Computed values

ZrAuGa (space group Pnma) by PBEsol => bulk modulus B 148 GPa
rhombohedral CaScS2 (space group R-3m, #166), neutral scandium monovacancy, 28-atom cell, chemical potentials of the pure elements by HSE06 (remark: doubtful: it includes the strain energy of another functional's geometry) => ΔEf 1.16 eV
cinnabar-type mercury monoxide, copper at the mercury position, site fraction 1/12 by GW (G0W0 from r2SCAN) => calculated largest spacing between adjacent energy levels near the Fermi level 2.198 eV, calculated HOMO-LUMO energy gap ΔEHL 2.198 eV; vs experimental value: undoped HgO (Pnma): band gap 2.2 eV (at an unstated temperature)
triclinic BiSbAsP (space group P1, #1) by r²SCAN => volumetric mass density 6.824 g/cm^3, mean nearest-neighbour (NN) spacing 2.670 Å, unit-cell parameter a 5.983 Å, b-axis length 5.984 Å, lattice constant c 7.058 Å, mean interatomic distance between arsenic and its 6 nearest neighbouring atoms 3.027 Å